{"compound": "MgSn3", "space_group": "Pm-3m", "method": "DFT-LDA", "remark": "doubtful", "mean density of states in a window of roughly ±0.2 eV centred on EF [states/eV per atom]": 0.513, "average electron speed at the Fermi level [10⁵ m/s]": 8.237}
{"compound": "zinc aluminum tin oxide (ZnAl₂SnO₆)", "space_group": "P3̄m1, no. 164", "method": "rVV10", "bulk modulus B [GPa]": 93}
{"compound": "La3ScS", "space_group": "Pm-3m", "method": "HSE06 hybrid DFT", "E_f [eV/atom]": -0.75}
{"compound": "GaAl₂SbAs₂", "space_group": "Imm2, no. 44", "method": "DFT-LDA", "bulk modulus B [GPa]": 69}
{"compound": "tetragonal YC₂", "space_group": "I4/mmm, no. 139", "system": "+1% axial strain in the [110] direction", "method": "HSE06 hybrid DFT", "mean atomic volume [Å^3/atom]": 13.9, "observed": "unstrained YC2 (I4/mmm): volume 13.95 Å³/atom (diffraction)"}
{"compound": "intermetallic Nb₃W₅", "space_group": "Pmm2, no. 25", "method": "DFT (PBEsol)", "mean atomic volume [Å^3/atom]": 16.6}
{"compound": "HfZrN₂O", "space_group": "I4mm, no. 107", "method": "DFT (PBEsol)", "bulk modulus B [GPa]": 162}
{"compound": "rock-salt SrO", "system": "+0.5% axial strain in the [110] direction", "method": "PET-OMAD-S (machine-learned potential)", "strain energy Es [meV atom⁻¹]": 0.172, "uniaxial normal stress (compression negative) [GPa]": 0.664}
{"compound": "ordered Sn₀.₅Ge₀.₅", "space_group": "P3m1, no. 156", "method": "DFT (PBEsol)", "mean atomic volume [Å^3/atom]": 28.6}
{"compound": "intermetallic Nb₃Au₂", "space_group": "I4/mmm, no. 139", "system": "-1.2% biaxial strain parallel to (001)", "method": "DFT (PBEsol)", "computed electronic band gap [eV]": 0.00}
{"compound": "ZrRuC", "space_group": "P-62m", "method": "PET-OMAD-S (machine-learned potential)", "remark": "without LO-TO splitting", "highest phonon wavenumber at q = 0 (without LO–TO splitting) [1/cm]": 445}
{"compound": "IrRh3P4S4", "space_group": "R3", "method": "DFT (PBEsol)", "mean atomic volume [Å^3/atom]": 14.8}
{"compound": "In3GaTe2SeS", "space_group": "Cm", "system": "+6.75% shear strain between [001] and [010]", "method": "rVV10", "strain energy Es [meV atom⁻¹]": 9.027, "shear stress [GPa]": 1.318}
{"compound": "intermetallic NbRuRhAl", "space_group": "P4mm, no. 99", "method": "PET-MAD-S 1.6 (machine-learned potential)", "bulk modulus B [GPa]": 195}
{"compound": "tungsten nitride (W₃N₂)", "space_group": "R3̄c, no. 167", "method": "r2SCAN meta-GGA", "electron-phonon resistivity at 300 K [μΩ cm]": 94.8}
{"compound": "La₂Ge₂Se", "space_group": "R3̄m, no. 166", "method": "GAM", "E_f [eV/atom]": -0.90}